ZnNiLaSi(100) slab (Cmmm), 6.2 Å thick layer | DFT-PBE | computed band-gap energy: 0.00 eV
tetragonal tin monoxide, atomically thin sheet, thickness 1 layer | vdW-DF-cx | computed band-gap energy: 3.00 eV [observed: SnO (P4/nmm): optical gap = 4.2 eV (nanostructure, 1 layer, electron energy-loss onset)]
ordered Sc$_{0.5}$In$_{0.5}$N, (010)-oriented slab, parent-cubic {110} orientation, thickness of about 8 Å, with replacement of the outermost scandium by aluminum | hybrid DFT (HSE06) | computed band-gap energy: 0.00 eV
HfSiO4 (I41/amd) | PBE0@PBE | computed band-gap energy: 8.03 eV [observed: HfSiO4 (amorphous): band gap = 6.0 eV]